DFT results

## CoRh2 (space group No. 12), uniaxial [010] strain of -1.5%
DFT (PBEsol) results
unit-cell edge length a: 9.614 angstrom
lattice constant b: 2.612 angstrom
lattice constant c: 6.213 angstrom
ρ: 11.63 g cm⁻³
average nearest-neighbor distance: 2.556 angstrom
shortest Rh–neighbor distance in the first coordination shell: 2.548 angstrom

## Al2PAs (space group No. 122)
hybrid DFT (HSE06) results
unit-cell edge length a: 7.880 angstrom
lattice constant b: 7.880 angstrom
lattice constant c: 11.14 angstrom
ρ: 3.071 g cm⁻³
average nearest-neighbor distance: 2.394 angstrom

## Pb3SeTe2 (space group P-3m1)
DFT (r2SCAN) results
unit-cell edge length a: 4.537 angstrom
lattice constant c: 11.10 angstrom
ρ: 8.017 g cm⁻³
average nearest-neighbor distance: 3.185 angstrom

## GaAlCr5Mo (space group No. 25), (001) biaxial strain, ε = +2.4%
DFT (r2SCAN) results
unit-cell edge length a: 4.725 angstrom
lattice constant b: 4.729 angstrom
lattice constant c: 4.590 angstrom
ρ: 7.328 g cm⁻³
strain component in the direction normal to (001): -1.407 %

## Sn4SiCGe4 (space group No. 1), (001) biaxial strain, ε = +0.5%
DFT (r2SCAN) results
unit-cell edge length a: 5.814 angstrom
lattice constant b: 7.024 angstrom
lattice constant c: 7.054 angstrom
ρ: 5.554 g cm⁻³
average nearest-neighbor distance: 2.312 angstrom
shortest Ge–neighbor distance in the first coordination shell: 2.422 angstrom

## Sc2TlRbS4 (space group No. 187)
hybrid DFT (HSE06) results
unit-cell edge length a: 3.820 angstrom
lattice constant c: 15.05 angstrom
ρ: 4.433 g cm⁻³
average nearest-neighbor distance: 2.767 angstrom

## PtZrGe2 (space group No. 129), at 4 GPa
DFT (r2SCAN) results
unit-cell edge length a: 3.852 angstrom
lattice constant c: 9.116 angstrom
ρ: 10.60 g cm⁻³
average nearest-neighbor distance: 2.682 angstrom
shortest Zr–neighbor distance in the first coordination shell: 2.804 angstrom
d_max from Zr to its first coordination shell: 3.087 angstrom

## NiPd4 (space group No. 166), spin-polarized, FM
DFT (r2SCAN) results
unit-cell edge length a: 2.740 angstrom
lattice constant c: 33.03 angstrom
ρ: 11.23 g cm⁻³
average nearest-neighbor distance: 2.643 angstrom

## VCsCl3 (space group No. 194)
DFT (PBEsol) results
unit-cell edge length a: 7.172 angstrom
lattice constant c: 5.762 angstrom
ρ: 3.755 g cm⁻³
average nearest-neighbor distance: 2.653 angstrom
expt.: a = 7.23, c = 6.03 Å (hexagonal, CsNiCl3 type)

## Sn2ZrHf2Se10 (space group No. 164)
r2SCAN+D3(BJ) results
unit-cell edge length a: 3.784 angstrom
lattice constant c: 31.06 angstrom
ρ: 6.359 g cm⁻³
average nearest-neighbor distance: 2.686 angstrom

## SeO3 (space group No. 114)
r2SCAN+D3(BJ) results
unit-cell edge length a: 9.600 angstrom
lattice constant c: 5.073 angstrom
ρ: 3.608 g cm⁻³
average nearest-neighbor distance: 1.642 angstrom
shortest Se–neighbor distance in the first coordination shell: 1.588 angstrom
d_max from Se to its first coordination shell: 1.593 angstrom
expt.: a = 9.636, c = 5.28 Å (diffraction), density = 3.44 g/cm³ (tetragonal, 298 K)

## CH3Cl3Sn (space group Pnma), at 1 GPa
HSE06+D3 results
unit-cell edge length a: 6.186 angstrom
lattice constant b: 9.487 angstrom
lattice constant c: 10.23 angstrom
ρ: 2.655 g cm⁻³
average nearest-neighbor distance: 1.677 angstrom
shortest H–neighbor distance in the first coordination shell: 1.086 angstrom
expt.: CH3Cl3Sn (Pnma): a = 6.411, b = 9.564, c = 10.637 Å (293 K, diffraction, on the paper's own axes)

## alpha-PbO2-type GeO2 (space group Pbcn)
DFT (PBEsol) results
unit-cell edge length a: 4.328 angstrom
lattice constant b: 5.349 angstrom
lattice constant c: 4.793 angstrom
ρ: 6.264 g cm⁻³
average nearest-neighbor distance: 1.877 angstrom
expt.: GeO2 (phase not stated): density = 4.28 g/cm³

## Sn4Pt4PdNi3 (space group No. 8)
DFT (r2SCAN) results
unit-cell edge length a: 8.059 angstrom
lattice constant b: 7.746 angstrom
lattice constant c: 7.045 angstrom
ρ: 12.93 g cm⁻³
average nearest-neighbor distance: 2.589 angstrom
angle between the a and c axes of the conventional cell: 116.1 deg

## Pt2TiS2Se4 (space group No. 156), at 1.5 GPa
r2SCAN+D3(BJ) results
unit-cell edge length a: 3.610 angstrom
lattice constant c: 15.84 angstrom
ρ: 7.595 g cm⁻³
average nearest-neighbor distance: 2.467 angstrom
shortest Se–neighbor distance in the first coordination shell: 2.476 angstrom
d_max from Se to its first coordination shell: 2.582 angstrom

## In5BP6 (space group No. 12), at 15 GPa
DFT (PBEsol) results
unit-cell edge length a: 18.57 angstrom
lattice constant b: 3.594 angstrom
lattice constant c: 6.324 angstrom
ρ: 6.453 g cm⁻³
average nearest-neighbor distance: 2.358 angstrom
shortest In–neighbor distance in the first coordination shell: 2.524 angstrom

## PbMn2Cl6 (space group P-31m), -1% uniaxial strain along [0001]
DFT (PBEsol) results
unit-cell edge length a: 6.467 angstrom
lattice constant c: 6.116 angstrom
ρ: 3.971 g cm⁻³
average nearest-neighbor distance: 2.537 angstrom
shortest Mn–neighbor distance in the first coordination shell: 2.494 angstrom
d_max from Mn to its first coordination shell: 2.494 angstrom

## Bi2AgPd9 (space group No. 123)
DFT (r2SCAN) results
unit-cell edge length a: 4.056 angstrom
lattice constant c: 12.12 angstrom
ρ: 12.36 g cm⁻³
average nearest-neighbor distance: 2.825 angstrom
shortest Bi–neighbor distance in the first coordination shell: 2.817 angstrom
d_max from Bi to its first coordination shell: 2.959 angstrom

## AuScSr2O6 (space group No. 225), at 6 GPa
hybrid DFT (HSE06) results
unit-cell edge length a: 7.929 angstrom
ρ: 6.837 g cm⁻³
average nearest-neighbor distance: 2.122 angstrom
shortest Sr–neighbor distance in the first coordination shell: 2.804 angstrom
d_max from Sr to its first coordination shell: 2.804 angstrom
relative change in volume ΔV/V0: -3.416 %

## Al2InAs3 (space group No. 44)
DFT (r2SCAN) results
unit-cell edge length a: 4.107 angstrom
lattice constant b: 12.32 angstrom
lattice constant c: 5.819 angstrom
ρ: 4.438 g cm⁻³
average nearest-neighbor distance: 2.481 angstrom

## Pb4SSe2Te (space group No. 22), (110) biaxial strain, ε = +1.5%
DFT (r2SCAN) results
unit-cell edge length a: 8.958 angstrom
lattice constant b: 8.729 angstrom
lattice constant c: 12.63 angstrom
ρ: 7.712 g cm⁻³
average nearest-neighbor distance: 3.069 angstrom
shortest S–neighbor distance in the first coordination shell: 3.045 angstrom

## GaAlFeTa6 (space group No. 174), uniaxial [0001] strain of -0.5%
DFT (r2SCAN) results
unit-cell edge length a: 7.269 angstrom
lattice constant c: 3.252 angstrom
ρ: 13.82 g cm⁻³
average nearest-neighbor distance: 2.612 angstrom
shortest Fe–neighbor distance in the first coordination shell: 2.455 angstrom
d_max from Fe to its first coordination shell: 2.455 angstrom

## Pd5SnPb (space group P4/mmm), +1% uniaxial strain along [001]
DFT (r2SCAN) results
unit-cell edge length a: 4.034 angstrom
lattice constant c: 7.727 angstrom
ρ: 11.33 g cm⁻³
average nearest-neighbor distance: 2.788 angstrom
shortest Pb–neighbor distance in the first coordination shell: 2.780 angstrom
d_max from Pb to its first coordination shell: 2.780 angstrom

## C32H34N2O2S2 (space group No. 2), at 1.5 GPa
r2SCAN+D3(BJ) results
remark: doubtful: two programs disagree under rVV10
unit-cell edge length a: 4.828 angstrom
lattice constant b: 7.968 angstrom
expt.: C32H34N2O2S2 (P-1): a = 5.055, b = 8.317, c = 16.473 Å (single crystal, 173 K, single-crystal X-ray diffraction, on the paper's own axes)